DFT results

BaHBrCl in Pm, (001)-plane biaxial strain: +0.5% by HSE06 hybrid DFT -> theoretical smallest direct gap 6.293 eV
AgCuCdSiS<sub>4</sub> in I-4 by HISS+SOC -> theoretical smallest direct gap 2.643 eV
KAuI2 in C2/m by B1WC -> theoretical smallest direct gap 4.100 eV
Rb2PdS2 in Immm, +0.5% uniaxial strain along [100] by HSE06 hybrid DFT -> theoretical smallest direct gap 2.786 eV
anatase TiO<sub>2</sub> by DFT (PBEsol) -> theoretical smallest direct gap 2.414 eV; vs observed: smallest direct gap 3.98 eV (anatase, experiment quoted from earlier work)
Al<sub>2</sub>AsSb in P3m1, (0001)-plane biaxial strain: -1% by HSE06 hybrid DFT -> theoretical smallest direct gap 1.042 eV
Ge5S2Se2Te in R3m by M06-SX -> theoretical smallest direct gap 1.196 eV
Hg3CdS4 in P-43m by rSCAN -> theoretical smallest direct gap 0.206 eV
Cd<sub>3</sub>Zn<sub>2</sub>STe<sub>4</sub> in Cm by HISS -> theoretical smallest direct gap 1.988 eV, hole effective mass m<sub>h</sub>* harmonically averaged over directions 0.282 m₀
AlPS<sub>2</sub>TeSe in P1 by DFT-LDA -> theoretical smallest direct gap 1.364 eV
AgInSe2O8 in C2/m by HSE03 -> theoretical smallest direct gap 2.960 eV
SnCd2Te3 in Pmn21 by SCAN+rVV10 -> theoretical smallest direct gap 1.538 eV
Be<sub>2</sub>GePbP<sub>4</sub> in I-4 by HSE06 hybrid DFT -> theoretical smallest direct gap 1.314 eV
MgTa<sub>2</sub>S<sub>6</sub> (magnesium tantalum sulfide) in C2/m by r2SCAN meta-GGA -> theoretical smallest direct gap 1.835 eV
vacancy-ordered double perovskite Cs<sub>2</sub>PtBr<sub>6</sub> by RS-DDH -> theoretical smallest direct gap 3.180 eV; vs observed: optical gap 1.88 eV (powder)
KTlH2F4 in I422 by mBJ -> theoretical smallest direct gap 6.934 eV
CsRb<sub>2</sub>KS<sub>2</sub> (cesium rubidium potassium sulfide) in P-4m2, +3.6% strain along [100], no Poisson relaxation by mTASK -> theoretical smallest direct gap 5.740 eV
Cu<sub>2</sub>InGaSe<sub>2</sub>S<sub>2</sub> in Fmm2, uniaxial strain ε = -2.25% along [010] by WC (remark: doubtful: the gap is so narrow that the bands may be crossed or inverted) -> theoretical smallest direct gap 0.066 eV; vs observed: Cu2InGaSe2S2 (alloy, I-42d): band gap 1.56 eV (nanostructure, 295 K, optical absorption)
stannite-type CuZn<sub>2</sub>InS<sub>4</sub>, uniaxial strain ε = +1.6% along [110] by DFT (PBEsol) -> theoretical smallest direct gap 0.751 eV
Ba<sub>2</sub>LaTaO<sub>6</sub> (barium lanthanum tantalum oxide) in R-3, (0001)-plane biaxial strain: -3% by HSE06 hybrid DFT -> theoretical smallest direct gap 4.987 eV
V4Rh4Ga2BiSb in I-4 by HSE06 hybrid DFT -> theoretical smallest direct gap 1.164 eV
Rb<sub>3</sub>PTe<sub>4</sub> in I-43m by HLE17 -> theoretical smallest direct gap 1.211 eV
SiAsH in R3m, on the lattice of SiPH by HSE06+D3(BJ) -> theoretical smallest direct gap 3.731 eV
InGa<sub>7</sub>As<sub>8</sub> (indium gallium arsenide) in R3m by HSE12s -> theoretical smallest direct gap 1.001 eV
chalcopyrite LiInTe<sub>2</sub> in I-42d by B1WC -> theoretical smallest direct gap 2.248 eV; vs observed: band gap 1.46 eV (chalcopyrite)
Na<sub>2</sub>Ga<sub>2</sub>TeSe<sub>3</sub> in C2 by HISS -> theoretical smallest direct gap 3.150 eV, hole effective mass m<sub>h</sub>* harmonically averaged over directions 0.507 m₀, Hill-averaged shear modulus G<sub>H</sub> 11.50 GPa, E<sub>VRH</sub> 30.70 GPa, Poisson's ratio (Voigt–Reuss–Hill average) 0.335, aggregate compressional wave velocity V<sub>P</sub> 3.366 km/s
CdZn3O4 in R-3m by rVV10 (remark: doubtful: the gap is so narrow that the bands may be crossed or inverted) -> theoretical smallest direct gap 0.112 eV; vs observed: CdZn3O4 (alloy, P63mc): band gap 2.46 eV (film, near-band-edge luminescence)
La<sub>3</sub>GaO<sub>6</sub> (lanthanum gallium oxide) in Cmc2<sub>1</sub>, P = 12 GPa by SCAN -> theoretical smallest direct gap 4.672 eV
BaYAuTe<sub>3</sub> (barium yttrium gold telluride) in Cmcm by r2SCAN meta-GGA -> theoretical smallest direct gap 1.173 eV
CdBe2S2Se in Imm2, +1.6% uniaxial strain along [100] by HSE06 hybrid DFT -> theoretical smallest direct gap 2.819 eV
MgPb<sub>4</sub>S<sub>5</sub> (magnesium lead sulfide) in R3m by HSE06 hybrid DFT -> theoretical smallest direct gap 1.881 eV, hole effective mass m<sub>h</sub>* harmonically averaged over directions 0.949 m₀
KNaHgTe<sub>2</sub> (potassium sodium mercury telluride) in I-4m2 by evGW0@r2SCAN -> theoretical smallest direct gap 1.005 eV